Computed values

| Formula | Space group | System | experiment | Functional | Remark | Compression modulus [GPa] |
|---|---|---|---|---|---|---|
| L12 Ag₃Mg | - | - | - | PBE | - | 78 |
| bcc tungsten | - | - | bulk modulus = 311 GPa (bcc) | PBE | - | 305 |
| Al₄N₃P | P4̄3m | - | - | PBEsol | - | 156 |
| wurtzite aluminum antimonide | - | - | AlSb (F-43m): bulk modulus = 59.2 GPa (298 K, adiabatic) | MACE-MPA-0 (machine-learned potential) | - | 52 |
| L12 InPt₃ | Pm3̄m | - | - | LDA | - | 245 |
| RbBiO2 | R-3m | - | - | MACE-MPA-0 (machine-learned potential) | - | 65 |
| FeMnNi₂ | Pmmm | - | - | PET-OMat-S (machine-learned potential) | doubtful: it relaxed to a cell whose proportions differ from the given one's by over 8% | 127 |
| PtPd3GeSi3 | Pm | - | - | PET-OMat-S (machine-learned potential) | - | 143 |
| CaHfP₄Pd₄ | C2/m | - | - | MACE-MPA-0 (machine-learned potential) | - | 106 |
| Cr₇Mo₆ | R3̄m | - | - | PBE | - | 255 |
| Bi₃Ca₂Mg₄Sb | P3m1 | - | - | PET-OMAD-S (machine-learned potential) | - | 37 |
| PtSiV | P6̄2m | - | - | PET-OMat-S (machine-learned potential) | not the ground state | 175 |
| CdLi₂Pb₂Sn | R3m | - | - | PBE | - | 32 |
| AuBe | Pm3̄m | - | - | LDA | - | 179 |
| zinc-blende silicon carbide | - | - | bulk modulus = 224 GPa (β (cubic)) | non-SCC DFTB (tight binding) | - | 199 |
| AlGaInP₃ | P3m1 | - | - | PET-OMat-S (machine-learned potential) | - | 71 |
| Si₂TaZr | Pmm2 | - | - | PET-OMAD-S (machine-learned potential) | doubtful: it relaxed to a cell whose proportions differ from the given one's by over 8% | 142 |
| CdHgZnTe3 | P3m1 | - | - | PBEsol | - | 44 |
| InSc3O6 | Cm | - | - | SevenNet-0 (machine-learned potential) | - | 138 |
| CdCl2-type CdBr2 | R-3m | - | - | optB88-vdW | - | 22 |
| rock-salt zirconium nitride | - | - | bulk modulus = 216 GPa (single crystal, from measured single-crystal elastic constants) | MACE-MPA-0 (machine-learned potential) | - | 250 |
| ZnBAlS4 | I-4 | - | - | PET-MAD-S 1.6+D3(BJ) (machine-learned potential) | - | 68 |
| CaBeS4 | P21/c | - | - | PET-MAD-S 1.6 (machine-learned potential) | - | 66 |
| HfSSe | P21/m | - | - | LDA | - | 45 |
| zinc-blende CdSe | F-43m | - | CdSe (P63mc): bulk modulus = 55 GPa | PBE+U | - | 45 |
| Ti3TaCo8 | R3m | - | - | SevenNet-l3i5 (machine-learned potential) | - | 189 |
| cubic STO | - | cell parameters taken from BaTiO₃ | unstrained SrTiO3 (Pm-3m): bulk modulus = 176 GPa (298 K, isothermal) | PET-OMAD-S (machine-learned potential) | - | 135 |
| CMoTi | P3m1 | - | - | SevenNet-0 (machine-learned potential) | - | 203 |
| Bi₄Cr₃Ni | P3̄m1 | - | - | SevenNet-l3i5 (machine-learned potential) | - | 60 |
| ZnSe | P63mc | on the lattice of ZnS | unstrained ZnSe (F-43m): bulk modulus = 64 GPa | PET-OMAD-S (machine-learned potential) | - | 122 |
| ordered AlAs₀.₇₅Sb₀.₂₅ | Cm | - | - | LDA | - | 69 |
| LiH | P63/mmc | - | LiH (NaCl structure, Fm-3m): bulk modulus = 35.7 GPa | PBEsol | - | 30 |